compound & space group & system & method & remark & result & experiment \\
\hline
Ti3Mo & Cmcm & - & DFT-PBEsol & - & mass per unit volume 6.251 g/cm³; average nearest-neighbour interatomic distance 2.666 angstrom; lattice constant a 6.517 angstrom; b lattice parameter 8.996 angstrom; cell parameter along the c axis 4.342 angstrom; mean distance d_avg of the 10 nearest atoms from the Mo site 2.795 angstrom & - \\
CuNiGaAl & P4mm & - & hybrid DFT (HSE06) & - & Debye temperature ΘD from the average sound velocity 385.7 K & - \\
HfNi3 & Pm-3m & - & DFT (LDA) & - & average electron speed at the Fermi level 1.307 10⁵ m/s & - \\
γ-Ge3N4 & Fd-3m & +2% uniaxial strain along [001] & GLLB-SC & - & calculated energy gap 3.53 eV & - \\
Na2MnSnCl6 & R3 & on the lattice of Na2MnSnBr6 & hybrid DFT (HSE06) & - & maximum site-projected spin moment 4.607 μ_B & - \\
In2B3P2Sb3 & Imm2 & - & hybrid DFT (HSE06) & - & average volume per atom 21.9 Å^3/atom & - \\
rhombohedral Hf2BiNaO6 & R3 & under uniaxial strain of +3% in the [11-20] direction, other dimensions fixed & hybrid DFT (HSE06) & - & calculated lowest direct band-gap energy E_dir 4.603 eV & - \\
tetragonal Ag4Mg2CaSr5 & I4/mmm & - & DFT-PBEsol & - & average volume per atom 29.8 Å^3/atom & - \\
orthorhombic AlGa4P4As & Imm2 & - & MACE-MPA-0 (machine-learned potential) & - & lowest Γ-point phonon frequency excluding acoustic modes (imaginary reported as negative) 68.81 cm⁻¹ & - \\
monoclinic molybdenum diarsenide & C2/m & +1.5% uniaxial deformation along [001] & DFT-PBEsol & without LO-TO splitting & highest-frequency Γ mode without LO–TO splitting 308 cm⁻¹ & - \\
pyrochlore-type scandium disilicate & - & (111) plane strained biaxially by -2% & r2SCAN+D3(BJ)-ATM & - & E(ε) − E(0) 12.18 meV atom⁻¹; average in-plane normal stress (+ tensile, − compressive) -11.10 GPa & - \\
chalcopyrite copper gallium telluride & - & - & PBEsol+D3 & - & average volume per atom 26.8 Å^3/atom & - \\
cubic AgTeF6 & Fm-3m & (111) plane strained biaxially by +2.4% & r2SCAN+rVV10 & - & electronic density of states near the Fermi level (within about 0.2 eV) 0.177 states/eV per atom & - \\
trigonal silicon diselenide & P-3m1 & - & r2SCAN+D3(BJ) & - & ω_max(Γ) of the simulation cell 473.9 cm⁻¹ & - \\
trigonal La2Cs2SSe3 & P3m1 & - & DFT (r2SCAN) & - & lattice constant a 4.443 angstrom; cell parameter along the c axis 16.60 angstrom; mass per unit volume 4.756 g/cm³; average nearest-neighbour interatomic distance 3.159 angstrom; shortest La–neighbor distance in the first coordination shell 2.949 angstrom; maximum first-shell bond length around lanthanum 3.042 angstrom & - \\
tetragonal gadolinium vanadate & P4/nbm & -1% uniaxial deformation along [110] & MGGAC & - & maximum site-projected spin moment 6.788 μ_B & - \\
tetragonal HgAg2GeTe4 & I-4 & (001) plane strained biaxially by +0.75% & MACE-MPA-0 (machine-learned potential) & - & E(ε) − E(0) 0.349 meV atom⁻¹; average in-plane normal stress (+ tensile, − compressive) 0.222 GPa & - \\
Cd2STe & Cm & - & DFT-PBEsol & - & average volume per atom 24.0 Å^3/atom & - \\
tetragonal Ga2InP3 & I-4m2 & at 8 GPa & GAM & - & calculated lowest direct band-gap energy E_dir 1.968 eV & - \\
tetragonal SnScTe & P4/nmm & - & DFT (r2SCAN) & - & formation energy from the elements -0.87 eV atom⁻¹ & - \\
monoclinic Ca2O2Cl3 & C2/m & -1% uniaxial deformation along [100] & DFT (r2SCAN) & without LO-TO splitting & highest-frequency Γ mode without LO–TO splitting 1157 cm⁻¹ & - \\
monoclinic niobium diarsenide & C2/m & (001) plane strained biaxially by +1% & DFT (r2SCAN) & without LO-TO splitting & highest-frequency Γ mode without LO–TO splitting 283 cm⁻¹ & unstrained NbAs2 (monoclinic, C2/m): highest zone-centre phonon 300 cm⁻¹ (single crystal, 10 K, polarized Raman scattering) \\
orthorhombic Ga4CaBaO8 & Imm2 & at 20 GPa & hybrid DFT (HSE06) & - & calculated energy gap 5.30 eV & - \\
CdHgZn2S4 & Amm2 & - & DFT (r2SCAN) & - & formation energy from the elements -0.74 eV atom⁻¹ & - \\
trigonal Pb2AlYMg & P3m1 & - & DFT (r2SCAN) & - & average volume per atom 27.2 Å^3/atom & - \\
hexagonal CuPdLa2Ge2 & P-6m2 & +2.4% uniaxial deformation along [1-100] & hybrid DFT (HSE06) & - & lowest Γ-point phonon frequency excluding acoustic modes (imaginary reported as negative) 25.00 cm⁻¹ & - \\
Sc2C & P-3m1 & +0.5% biaxial strain in the (0001) plane & MS-PBEl & - & electronic density of states near the Fermi level (within about 0.2 eV) 0.802 states/eV per atom; average electron speed at the Fermi level 2.151 10⁵ m/s; E(ε) − E(0) 0.540 meV atom⁻¹; average in-plane normal stress (+ tensile, − compressive) 1.161 GPa & - \\
tetragonal Sr4SbBiO & I4mm & - & DFT (LDA) & - & calculated lowest direct band-gap energy E_dir 1.058 eV & - \\
rhombohedral SnCu2Br6 & R-3 & at 8 GPa & DD-RSH-CAM & - & calculated lowest direct band-gap energy E_dir 2.522 eV & - \\
In2Ga2AlAs5 & I-4m2 & - & rev-vdW-DF2 & - & calculated energy gap 0.00 eV & - \\
Ba3CaTa2O9 & P-3m1 & - & BEEF-vdW & - & calculated energy gap 3.39 eV & - \\
tetragonal Ru6WNbSi4 & I4/mmm & at 4 GPa & DFT-PBEsol & without LO-TO splitting & highest-frequency Γ mode without LO–TO splitting 428 cm⁻¹ & - \\